DFT results

formula, symmetry, theory, remark, vt (polycrystal) [km s⁻¹], Debye temperature ΘD from the average sound velocity [K], observed
BaMoO₄, "P2₁/m, no. 11", PBEsol, -, 1.767, 229.8, "BaMoO4 (I41/a): Debye temperature 295 K (calorimetric, relaxation calorimetry at very low temperatures)"
Mn₄VPtC₂, "Immm, no. 71", MACE-MPA-0 (machine-learned potential), doubtful: it relaxed to a cell whose proportions differ from the given one's by over 8%, 3.063, 465.8, -
YAgSe2, P2/m, PBEsol, -, 1.849, 210.8, -
AuAgCu₂, "Pmmm, no. 47", PBEsol, -, 1.862, 258.4, -
Ag₄Hg₂SeSI₄, "Cm, no. 8", PET-OMat-S (machine-learned potential), -, 1.012, 104.8, -
MgScPd₅Pt, "I2₁2₁2₁, no. 24", MACE-MPA-0 (machine-learned potential), -, 2.186, 288.9, -
AgZnPS₃O, "P1, no. 1", SevenNet-l3i5 (machine-learned potential), -, 1.865, 223.5, -
Zr4Zn2ON, Amm2, MACE-MPA-0 (machine-learned potential), -, 3.244, 429.8, -